DFT results

Crystal; Symmetry; System; experimental value; Functional; Remark; Result
Sc3Ti4MoN8(01-12); R-3m; -; -; r2SCAN; -; γ_surf 1.39 J/m²
La5Au2Bi3Sb2; P-3m1; -; -; r²SCAN+D4; -; "elastic shear modulus 33 GPa; Young's modulus (Y) 85 GPa"
EuHg7Zn8Se8S8; R3m; (11-20) surface; -; r2SCAN; -; γ_surf 0.32 J/m²
Na5Ca7Co4N12; Pm; -; -; HSE06; -; theoretical minimum direct band gap 1.56 eV
YAl2; P63/mmc; elements: metals; -; r2SCAN; -; energy cost of the most favourable interchange of two atoms of different species 2.99 eV
Ba2CaB2N4(110); C2/m; -; -; r²SCAN+rVV10; may be polar; γ_surf 0.93 J/m²
KLiSc2Te4; Cmcm; -; -; r²SCAN+rVV10; -; formation enthalpy -1.37 eV/atom
Ca3Ir4Ge13; Pm-3n; -; -; r2SCAN; -; volume per atom 18.5 Å³/atom
YB3C3; Pm-3n; -; -; r2SCAN; -; "elastic shear modulus 186 GPa; Young's modulus (Y) 451 GPa"
ThP2O7; P21; -; -; r2SCAN; -; formation enthalpy -2.96 eV/atom
NiSi; Immm; -; NiSi (Pnma): volume = 12.10 Å³/atom (diffraction); r2SCAN; -; volume per atom 12.5 Å³/atom
Lu2WO6; P321; -; -; r2SCAN; -; "crystal density 8.95 g/cm3; E_hull (compound itself excluded from the hull) 26 meV atom⁻¹; cohesion energy 6.96 eV/atom"
HfSb2; P4/nmm; (110) surface; -; r²SCAN+rVV10; -; work function 4.58 eV
Zn4In8Se15S; R3m; -; -; r2SCAN; -; incompressibility 65 GPa
BiSb3O4(AsO4)4; P1; -; -; HSE06; -; "theoretical minimum direct band gap 3.30 eV; theoretical Eg (with SOC) 3.30 eV"
Gd7Cu16ZnO32; P2; -; -; r2SCAN; -; incompressibility 161 GPa
WO3; Cc; -; -; r²SCAN+U; -; net magnetic moment μ 0.00 Bohr magnetons per atom
GeSe; Pmn21; -; GeSe (Pnma): volume = 22.91 Å³/atom (diffraction); r²SCAN+D4; -; volume per atom 23.8 Å³/atom
NbNi4Pb; P4/nmm; -; -; r2SCAN; -; formation enthalpy -0.14 eV/atom
YSiTe3; R-3; -; -; HSE06; -; theoretical Eg 1.60 eV
FeNi4N; Cmmm; -; -; r2SCAN; -; "elastic shear modulus 53 GPa; Young's modulus (Y) 145 GPa"
Ni2ZnGe3(210); C2221; spin-paired calculation; -; r2SCAN; -; γ_surf 1.20 J/m²
PdPtIn2(103); P4/mmm; -; -; r2SCAN; perhaps lowered by a distortion; γ_surf 0.90 J/m²
Th2O2S; P-3m1; -; -; PBEsol; -; incompressibility 158 GPa